Co2FeSi (Pm-3m) was studied in MS-PBEl, where its density of states within about 0.4 eV of the Fermi level equals 0.470 states/eV per atom, its spin polarisation near the Fermi level equals -33.51 % and its largest spin moment on one atom equals 3.087 μB. Experimentally, Co2FeSi (L2_1 full Heusler, Fm-3m) has an ordered moment of 2.6 μB (for Fe, 300 K, XMCD at L2).

Sc3Zn2Ga (P-3m1) was studied in HSE06, where its density of states within about 0.4 eV of the Fermi level equals 0.491 states/eV per atom.